compound & symmetry & case & method & remark & result & experimental value \\
\hline
orthorhombic O4TiW & No. 65 & under biaxial strain of +2% in the (010) plane & PBE & - & density of states within about 0.2 eV of the Fermi level 0.668 states/eV per atom & - \\
tetragonal O6PbSr2Ti & No. 123 & - & PBEsol & - & shear modulus (Hill average) 82.20 GPa; Young's modulus (Hill average) 208.9 GPa; energy relative to the P4mm structure 12.64 meV/atom & - \\
α-tin(II) oxide & - & - & TPSS & - & computed band gap 0.00 eV & band gap = 0.7 eV (indirect, optical absorption) \\
cubic BiCl6Cs2K & No. 225 & - & PBEsol & - & density 3.400 g/cm³; mean distance to the nearest neighbour 2.967 Å; lattice constant a 11.24 Å; mean distance from the Bi site to its 6 nearest neighbours 2.684 Å & a = 11.089 Å (powder, joint X-ray and neutron Rietveld refinement) \\
tetragonal dicesium sodium yttrium hexachloride & No. 123 & under an applied pressure of 8 GPa & LDA & - & volume 23.8 Å³/atom & Cs2NaYCl6 (Fm-3m) at ambient pressure: volume = 30.97 Å³/atom (diffraction) \\
tetragonal MoS6Sr2Ti & No. 87 & - & LAK & - & density of states within about 0.2 eV of the Fermi level 0.257 states/eV per atom; spin polarisation near the Fermi level 93.18 %; largest spin moment on one atom 1.633 μB & - \\
tetragonal ordered Sn0.75Ge0.25O2 & No. 121 & under biaxial strain of -2.4% in the (001) plane & PET-MAD-S 1.6 (machine-learned potential) & - & energy relative to the unstrained cell 18.33 meV/atom; mean in-plane stress, positive in tension -11.34 GPa & - \\
hexagonal NbSe4W & No. 187 & - & PBE+D3(BJ) & - & volume 20.5 Å³/atom & - \\
cubic rubidium trifluorocadmate & No. 221 & under biaxial strain of -1.5% in the (110) plane & WC & - & mean electron effective mass 0.42 m_e & - \\
Hf4S7Se & R3m & - & PBE & - & hole mass (harmonic mean over directions) 0.503 m_e & - \\
tetragonal BaO6PbTi2 & No. 107 & under biaxial strain of +2% in the (110) plane & HSE06 & doubtful: the k-points may have missed a band edge, or a crossing of bands & computed band gap 3.75 eV & - \\
monoclinic AlIn5P6 & No. 8 & -3% strain applied along the [001] axis & HSE06@PBE & - & computed band gap 1.62 eV & - \\
rock-salt potassium bromide & - & - & rSCAN & - & hole mass (harmonic mean over directions) 1.366 m_e & - \\
PbSi7C4 & P3m1 & - & AM05 & - & density of states within about 0.4 eV of the Fermi level 0.189 states/eV per atom & - \\
C15 Bi2K & - & - & r2SCAN & doubtful: it includes the strain energy of another functional's geometry & formation energy -0.32 eV/atom & - \\
orthorhombic CGe2PbSi2 & No. 44 & - & MACE-MPA-0 (machine-learned potential) & - & shear modulus (Hill average) 16.60 GPa; Young's modulus (Hill average) 43.98 GPa & - \\
orthorhombic ordered Mg0.25Cd0.25Zn0.5O & No. 38 & +0.75% strain applied along the [010] axis & MACE-MPA-0+D3(BJ) (machine-learned potential) & - & energy relative to the unstrained cell 0.186 meV/atom; uniaxial stress, positive in tension 0.582 GPa & - \\
orthorhombic MnRb2Te2 & No. 72 & applied [001]–[100] shear of +1.5% & MACE-MPA-0 (machine-learned potential) & - & energy relative to the unstrained cell 0.256 meV/atom; shear stress 0.133 GPa & - \\
rhombohedral CuTi & No. 166 & - & r2SCAN & - & density of states at the Fermi level 1.102 states/eV per atom; mean Fermi velocity 3.887 10⁵ m/s & - \\
cubic O3SrV & No. 221 & lattice parameters set to SrMoO3 values & PBE+U & - & net magnetic moment 0.20 μB/atom & - \\
rhombohedral MoN5Ti4 & No. 166 & +1.5% strain applied along the [0001] axis & PBEsol & - & computed band gap 0.00 eV & - \\
TiNbNi2Si4 & P2/m & - & MACE-MPA-0 (machine-learned potential) & - & lowest optical phonon at the zone centre (negative if imaginary) 105.8 cm⁻¹ & - \\
rhombohedral Co3RuSi4 & No. 146 & - & LDA & - & density of states within about 0.2 eV of the Fermi level 0.699 states/eV per atom; spin polarisation near the Fermi level -14.77 %; largest spin moment on one atom 0.132 μB & - \\
trigonal ordered Si0.5Sn0.5 & No. 164 & - & PBE & - & density of states within about 0.4 eV of the Fermi level 0.161 states/eV per atom & - \\